PET-MAD-S 1.6 (machine-learned potential) gives hexagonal close-packed Lu a G_Hill of 20.12 GPa, a Hill Young's modulus EH of 52.06 GPa, a stiffness matrix element C11 of 69.72 GPa, a stiffness matrix element C12 of 35.04 GPa, a stiffness matrix element C13 of 23.57 GPa and a stiffness matrix element C33 of 75.65 GPa. Experiment gives Lu (P63/mmc) a shear modulus of 27.2 GPa (hcp, 300 K), a Young's modulus of 68.6 GPa (CRC handbook value), a C11 of 86.2 GPa (single crystal), a C12 of 32 GPa (hcp, single crystal, 300 K), a C13 of 28 GPa (hcp, single crystal, 300 K, adiabatic) and a C33 of 80.86 GPa (hcp, single crystal, 300 K, adiabatic).
r²SCAN+rVV10 predicts that fluorite-type HgF2 has a G_Hill of 20.90 GPa, a Hill Young's modulus EH of 59.01 GPa, a stiffness matrix element C11 of 162.0 GPa, a stiffness matrix element C12 of 85.52 GPa and a stiffness matrix element C44 of 13.62 GPa.
PET-OMAD-S (machine-learned potential) gives rhombohedral WSiC2 (space group R3m) a G_Hill of 81.84 GPa, a Hill Young's modulus EH of 219.3 GPa, a stiffness matrix element C11 of 350.3 GPa, a stiffness matrix element C12 of 145.0 GPa, a stiffness matrix element C13 of 157.2 GPa and a stiffness matrix element C33 of 448.1 GPa.
DFT-PBEsol gives zinc-blende CdS (space group F-43m) a G_Hill of 17.39 GPa, a Hill Young's modulus EH of 47.71 GPa, a stiffness matrix element C11 of 74.46 GPa, a stiffness matrix element C12 of 55.65 GPa, a stiffness matrix element C44 of 26.22 GPa and a largest normal-mode wavenumber at the simulation cell's Brillouin-zone center of 285.6 cm⁻¹. Experimentally, CdS (P63mc) has a shear modulus of 15 GPa and a Young's modulus of 45 GPa.
PET-OMAD-S (machine-learned potential) gives tetragonal YB2C2 (space group P4/mbm) a G_Hill of 132.8 GPa, a Hill Young's modulus EH of 321.4 GPa, a stiffness matrix element C11 of 519.9 GPa, a stiffness matrix element C12 of 196.9 GPa, a stiffness matrix element C13 of 49.23 GPa and a stiffness matrix element C33 of 228.3 GPa. Experiment gives it a shear modulus of 87 GPa (polycrystal) and a Young's modulus of 207 GPa (polycrystal).
DFT-PBEsol predicts that tetragonal ordered Zn0.5Hg0.5Te (space group P-4m2) has a G_Hill of 18.08 GPa, a Hill Young's modulus EH of 47.96 GPa, a largest normal-mode wavenumber at the simulation cell's Brillouin-zone center of 171.8 cm⁻¹, a mixing energy relative to ZnTe and HgTe in the F-43m structure of 12.12 meV per atom, a Poisson's ratio (Voigt–Reuss–Hill average) of 0.327 and a longitudinal acoustic velocity (polycrystalline average) of 3.177 km/s.
DFT-PBEsol gives tetragonal Sc2AlN3 (space group I4/mmm) (+1.5% strain applied along the [001] axis) a G_Hill of 163.8 GPa, a Hill Young's modulus EH of 390.0 GPa, a stiffness matrix element C11 of 459.2 GPa, a stiffness matrix element C12 of 70.25 GPa and a stiffness matrix element C13 of 122.0 GPa.
PET-OMAD-S (machine-learned potential) gives Heusler LuPd2Sn a G_Hill of 31.17 GPa, a Hill Young's modulus EH of 86.09 GPa, a stiffness matrix element C11 of 142.8 GPa, a stiffness matrix element C12 of 109.2 GPa, a stiffness matrix element C44 of 47.11 GPa and a Poisson's ratio (Voigt–Reuss–Hill average) of 0.381.
DFT-PBE predicts that cubic perovskite CsCdF3 has a G_Hill of 23.51 GPa, a Hill Young's modulus EH of 61.46 GPa, a stiffness matrix element C11 of 92.07 GPa, a stiffness matrix element C12 of 33.63 GPa and a stiffness matrix element C44 of 20.32 GPa. As measured, it has a shear modulus of 28.04 GPa (perovskite (cubic), 298 K, Hill average from single-crystal constants, ultrasonic pulse), a C11 of 107.8 GPa (elastic wave velocities), a C12 of 40.5 GPa (elastic wave velocities) and a C44 of 25 GPa (elastic wave velocities).
DFT-PBEsol gives chalcopyrite AgInTe2 a G_Hill of 14.48 GPa, a Hill Young's modulus EH of 39.19 GPa, a stiffness matrix element C11 of 56.17 GPa, a stiffness matrix element C12 of 38.65 GPa, a stiffness matrix element C13 of 38.64 GPa and a stiffness matrix element C33 of 56.06 GPa.
PET-OMAD-S (machine-learned potential) predicts that rhombohedral ordered Na0.5Li0.5NO3 (space group R-3) has a G_Hill of 18.04 GPa, a Hill Young's modulus EH of 46.17 GPa, a largest normal-mode wavenumber at the simulation cell's Brillouin-zone center of 1388 cm⁻¹, a mixing energy relative to NaNO3 and LiNO3 in the R-3c structure of 1.589 meV per atom, a Poisson's ratio (Voigt–Reuss–Hill average) of 0.280 and a longitudinal acoustic velocity (polycrystalline average) of 5.008 km/s.
PET-OMAD-S (machine-learned potential) predicts that hexagonal SrZn5 (space group P6/mmm) has a G_Hill of 34.10 GPa, a Hill Young's modulus EH of 86.67 GPa, a stiffness matrix element C11 of 94.71 GPa, a stiffness matrix element C12 of 41.46 GPa, a stiffness matrix element C13 of 43.43 GPa and a stiffness matrix element C33 of 126.7 GPa.
PET-OMAD-S (machine-learned potential) predicts that trigonal MgBeSe2 (space group P3m1) has a G_Hill of 26.41 GPa, a Hill Young's modulus EH of 68.58 GPa, a stiffness matrix element C11 of 89.16 GPa, a stiffness matrix element C12 of 39.51 GPa, a stiffness matrix element C13 of 31.22 GPa and a stiffness matrix element C33 of 132.8 GPa.
SevenNet-0 (machine-learned potential) gives tetragonal GaBAs2 (space group I-42d) a G_Hill of 31.78 GPa, a Hill Young's modulus EH of 84.31 GPa, a stiffness matrix element C11 of 113.8 GPa, a stiffness matrix element C12 of 68.42 GPa, a stiffness matrix element C13 of 64.42 GPa and a stiffness matrix element C33 of 107.1 GPa.
PET-OMat-S (machine-learned potential) gives ScInN2 (space group I-42d) a G_Hill of 45.40 GPa, a Hill Young's modulus EH of 121.5 GPa, a stiffness matrix element C11 of 162.4 GPa, a stiffness matrix element C12 of 103.8 GPa, a stiffness matrix element C13 of 108.2 GPa and a stiffness matrix element C33 of 164.6 GPa.
PET-OMAD-S (machine-learned potential) predicts that Al (space group Fm-3m) (at 5 GPa) has a G_Hill of 45.95 GPa, a Hill Young's modulus EH of 120.3 GPa, a stiffness matrix element C11 of 154.4 GPa, a stiffness matrix element C12 of 80.87 GPa, a stiffness matrix element C44 of 53.34 GPa and a Poisson's ratio (Voigt–Reuss–Hill average) of 0.310. As measured, Al (Fm-3m) at ambient pressure has a Young's modulus of 70.3 GPa (isotropic), a C12 of 60.41 GPa (single crystal, 300 K), a C44 of 28 GPa (single crystal, 300 K) and a Poisson's ratio of 0.334. As measured, Al (face-centred cubic, Fm-3m) at ambient pressure has a C11 of 107 GPa (literature experiment). As measured, Al (fcc, Fm-3m) at ambient pressure has a shear modulus of 25.5 GPa.
PET-OMAD-S (machine-learned potential) gives trigonal NbRe2 (space group P-3m1) a G_Hill of 89.78 GPa, a Hill Young's modulus EH of 244.3 GPa, a stiffness matrix element C11 of 430.3 GPa, a stiffness matrix element C12 of 237.9 GPa, a stiffness matrix element C13 of 218.8 GPa and a stiffness matrix element C33 of 413.1 GPa.
DFT-PBEsol predicts that rock-salt LiCl (space group Fm-3m) has a G_Hill of 23.71 GPa, a Hill Young's modulus EH of 58.07 GPa, a stiffness matrix element C11 of 63.48 GPa, a stiffness matrix element C12 of 20.95 GPa, a stiffness matrix element C44 of 25.50 GPa and a Poisson's ratio (Voigt–Reuss–Hill average) of 0.225. In the lab, LiCl (Fm-3m) shows a shear modulus of 19.26 GPa (rock salt, 295 K, Hill average of single-crystal constants, ultrasonic pulse), a Young's modulus of 47.97 GPa (NaCl structure, polycrystal, 298 K, Voigt-Reuss-Hill average of single-crystal constants, from single-crystal elastic constants), a C11 of 49.27 GPa (single crystal, 300 K), a C12 of 22.8 GPa (single crystal, 300 K), a C44 of 24.95 GPa (single crystal, 300 K) and a Poisson's ratio of 0.248 (rock salt, 295 K, Hill average of single-crystal constants, ultrasonic pulse).
PET-OMAD-S (machine-learned potential) predicts that NaAg2 (space group Fd-3m) has a G_Hill of 23.56 GPa, a Hill Young's modulus EH of 61.90 GPa, a stiffness matrix element C11 of 78.23 GPa, a stiffness matrix element C12 of 43.85 GPa, a stiffness matrix element C44 of 29.11 GPa and a Poisson's ratio (Voigt–Reuss–Hill average) of 0.314.
PET-OMAD-S (machine-learned potential) gives Pb4Te3Se (space group Pm-3m) a G_Hill of 20.59 GPa, a Hill Young's modulus EH of 53.60 GPa, a Poisson's ratio (Voigt–Reuss–Hill average) of 0.301, a longitudinal acoustic velocity (polycrystalline average) of 2.957 km/s, a transverse elastic wave velocity in the polycrystal of 1.576 km/s and a Debye temperature from elastic constants of 164.6 K.
PET-OMAD-S (machine-learned potential) gives Heusler ZrNi2In (space group Fm-3m) a G_Hill of 54.70 GPa, a Hill Young's modulus EH of 145.7 GPa, a stiffness matrix element C11 of 191.2 GPa, a stiffness matrix element C12 of 120.2 GPa, a stiffness matrix element C44 of 73.13 GPa and a Poisson's ratio (Voigt–Reuss–Hill average) of 0.331.
DFT-PBEsol predicts that orthorhombic Sr2Ge (space group Pnma) has a G_Hill of 17.29 GPa, a Hill Young's modulus EH of 43.40 GPa, a Poisson's ratio (Voigt–Reuss–Hill average) of 0.255, a longitudinal acoustic velocity (polycrystalline average) of 3.532 km/s and a transverse elastic wave velocity in the polycrystal of 2.025 km/s.
PET-OMAD-S (machine-learned potential) gives hexagonal SrAuSb (space group P6_3/mmc) a G_Hill of 30.80 GPa, a Hill Young's modulus EH of 77.47 GPa, a stiffness matrix element C11 of 130.7 GPa, a stiffness matrix element C12 of 55.19 GPa, a stiffness matrix element C13 of 24.11 GPa and a stiffness matrix element C33 of 60.27 GPa.
DFT-r2SCAN gives Ta2NbN3 (space group P-6) a G_Hill of 191.3 GPa, a Hill Young's modulus EH of 476.8 GPa, a stiffness matrix element C11 of 546.0 GPa, a stiffness matrix element C12 of 215.8 GPa, a stiffness matrix element C13 of 155.4 GPa and a stiffness matrix element C33 of 677.2 GPa.
DFT-PBEsol gives w-BN (space group P6_3mc) a G_Hill of 389.5 GPa, a Hill Young's modulus EH of 875.0 GPa, a stiffness matrix element C11 of 951.0 GPa, a stiffness matrix element C12 of 139.8 GPa and a stiffness matrix element C13 of 62.17 GPa. When BN (cubic (c-BN), F-43m) is measured, the shear modulus is 405 GPa. When BN (hexagonal, P63/mmc) is measured, the Young's modulus is 84 GPa (ceramic).
DFT-PBEsol gives zinc-blende BeS (space group F-43m) (+0.5% uniaxial strain along [110]) a G_Hill of 66.04 GPa, a Hill Young's modulus EH of 161.3 GPa, a strain-induced change in total energy of 0.142 meV per atom, an axial stress under uniaxial loading (tensile positive) of 0.829 GPa and a Poisson's ratio (Voigt–Reuss–Hill average) of 0.222.
DFT-PBEsol gives antiperovskite Ca3NSb a G_Hill of 53.07 GPa, a Hill Young's modulus EH of 124.0 GPa, a stiffness matrix element C11 of 134.8 GPa, a stiffness matrix element C12 of 26.13 GPa and a stiffness matrix element C44 of 52.25 GPa.
DFT (LDA) predicts that cubic Ba3CdF8 (space group Pm-3m) has a G_Hill of 26.46 GPa, a Hill Young's modulus EH of 71.66 GPa, a largest normal-mode wavenumber at the simulation cell's Brillouin-zone center of 349.4 cm⁻¹, a Poisson's ratio (Voigt–Reuss–Hill average) of 0.354, a longitudinal acoustic velocity (polycrystalline average) of 4.608 km/s and a transverse elastic wave velocity in the polycrystal of 2.191 km/s.
DFT-PBEsol predicts that monoclinic ordered CdSe0.5S0.5 (space group Cm) has a G_Hill of 15.88 GPa, a Hill Young's modulus EH of 43.55 GPa, a largest normal-mode wavenumber at the simulation cell's Brillouin-zone center of 275.1 cm⁻¹, a mixing energy relative to CdSe and CdS in the P63mc structure of 6.148 meV per atom, a Poisson's ratio (Voigt–Reuss–Hill average) of 0.371 and a longitudinal acoustic velocity (polycrystalline average) of 3.839 km/s.
PET-OMat-S (machine-learned potential) gives TaVC2 (space group R3m) a G_Hill of 53.85 GPa, a Hill Young's modulus EH of 148.2 GPa, a stiffness matrix element C11 of 280.4 GPa, a stiffness matrix element C12 of 167.9 GPa, a stiffness matrix element C13 of 155.5 GPa and a stiffness matrix element C33 of 272.6 GPa.
MACE-MPA-0 (machine-learned potential) gives TiAlN2 (space group P-4m2) a G_Hill of 75.52 GPa, a Hill Young's modulus EH of 199.2 GPa, a stiffness matrix element C11 of 308.9 GPa, a stiffness matrix element C12 of 124.5 GPa, a stiffness matrix element C13 of 142.1 GPa and a stiffness matrix element C33 of 225.1 GPa. When Ti0.5Al0.5N (alloy) is measured, the Young's modulus is 450 GPa (film, approximate, sputtered coating, residual stress -1.5 GPa).
PET-MAD-S 1.6 (machine-learned potential) gives tetragonal NbMo2 (space group I4/mmm) a G_Hill of 77.82 GPa, a Hill Young's modulus EH of 202.1 GPa, a stiffness matrix element C11 of 304.5 GPa, a stiffness matrix element C12 of 98.97 GPa, a stiffness matrix element C13 of 100.7 GPa and a stiffness matrix element C33 of 293.4 GPa.